DFT results

compound, space group, system, functional, result, observed
monoclinic LiBO2, -, -, PBEsol, theoretical band gap 5.45 eV, optical gap 7.56 eV (vacuum-UV transmission cutoff)
tetragonal Li2EuGeS4, I-42m, -, PBE0, atomic volume 20.8 Å^3/atom, -
tetragonal Ca12Al14O33, I-4, structure from r2SCAN relaxation, CAM-B3LYP, theoretical band gap 6.06 eV, "Ca12Al14O33 (I-43d): band gap 7.0 eV (stoichiometric insulating C12A7, approximate)"
Cu3SbSe4, I-42m, -, PBE+D3, bulk modulus B 67 GPa, -